{"compound": "Sc₂Fe₃Ga", "space_group": "P6₃/mmc", "method": "GGA-PBE", "net magnetization [Bohr magnetons per atom]": 0.63}
{"compound": "ordered In₀.₅Al₀.₅N", "space_group": "I4̄2d", "observed": "In0.5Al0.5N (alloy, wurtzite, P63mc): optical gap 2.56 eV (film, sputtered on sapphire, degenerate n-type 10^20-10^21 cm-3, Burstein-Moss shifted)", "method": "GGA-PBE", "computed energy gap [eV]": 1.30}
{"compound": "2H-indium(III) arsenide", "observed": "InAs (wurtzite, P63mc): band gap 0.48 eV (nanostructure, 10 K, polarized photocurrent spectroscopy)", "method": "HSE", "computed energy gap [eV]": 0.00}
{"compound": "NaInBr₄", "space_group": "P3m1", "method": "optB88-vdW", "remark": "doubtful: the gap is so narrow that the bands may be crossed or inverted", "computed energy gap [eV]": 0.09}